## Hg(HF2)F·H2O (P21/m)
r2SCAN+rVV10 results
formation energy from the elements: -1.44 eV per atom

## Ni29Al5P5 (P4mm)
DFT (r2SCAN) results
mean atomic volume: 11.1 Å³ per atom

## Ca<sub>2</sub>Ge<sub>3</sub>O<sub>8</sub> (C2/m)
r2SCAN+U, scaled to measurement results
Mn²⁺ emission energy (r2SCAN+U): 2.07 eV

## Nb36O37 (Cmmm)
DFT (r2SCAN) results
ρ: 7.22 g/cm^3
energy above the convex hull of competing phases: 27 meV atom⁻¹
cohesive energy of the solid: 6.83 eV per atom
DOS(E<sub>F</sub>): 0.37 per eV per atom

## rock-salt CaO (Fm-3m), (100) surface
r2SCAN+rVV10 results
ionisation energy: 4.28 eV

## SnTe (Cmcm)
rev-vdW-DF2 results
mean atomic volume: 32.4 Å³ per atom
experiment: SnTe (Fm-3m): volume 31.45 Å³/atom (diffraction)

## CsCo<sub>3</sub>Ge<sub>4</sub> (R-3m)
r2SCAN+rVV10 results
remark: the magnetic order is undecided
maximum local magnetic moment: 0.16 μ_B
μ_0M_s: 0.04 T
modulus of the electron spin polarization P(E<sub>F</sub>): 23 %
lowest energy among non-FM spin configurations, referenced to FM: 4 meV per magnetic atom

## SrTiSiO5 (P212121)
hybrid DFT (HSE06) results
total magnetic moment per atom: 0.00 μB per atom